Crystal & Symmetry & Theory & Remark & Result & measured \\
\hline
ordered Ga$_{0.5}$Al$_{0.5}$PO$_4$ & C2 & r2SCAN & - & mass per unit volume 2.78 g/cm3; E$_{hull}$ (compound itself excluded from the hull) 8 meV/atom; atomisation energy per atom 5.57 eV per atom & - \\
Eu(HF$_2$)F & P4/nmm & r2SCAN & the magnetic order is undecided & largest atomic magnetic moment 6.80 μ_B; μ_0M_s 1.18 T; FM stabilisation energy against the most favourable competing order 0.0 meV per magnetic atom & - \\
thallium(III) phosphate (TlPO$_4$) & I$\bar{4}$ & HSE06 & - & calculated minimum direct energy gap 4.38 eV & - \\
Y$_2$Mn$_2$O$_5$ & C2/m & r2SCAN+U & - & energy lowering from the most stable collinear to a spiral spin structure 0.0 meV per magnetic atom; spin-spiral twist rate q 0 ° per nm; canting angle from collinear alignment of the spin spiral's closest spins that rotate relative to each other 0.00 deg; portion of the energy cost of twisting the magnetic order offset by frustrated couplings 10 % & - \\
BaCo$_2$O$_4$ & Ama2 & r2SCAN & - & mass per unit volume 4.96 g/cm3; E$_{hull}$ (compound itself excluded from the hull) 72 meV/atom; atomisation energy per atom 5.03 eV per atom & - \\
Pd$_2$S$_3$Cl & C2/m & HSE06 & - & calculated E$_{gap}$ 1.23 eV & - \\
boron nitride (BN) & Fmm2 & r2SCAN & - & average volume per atom 9.4 Å3/atom & BN (F-43m): volume 5.91 Å³/atom (diffraction) \\
LuMg$_2$TaO$_6$ & Cm & HSE06 & - & calculated minimum direct energy gap 5.33 eV; mass per unit volume 7.22 g/cm3; E$_{hull}$ (compound itself excluded from the hull) 113 meV/atom & - \\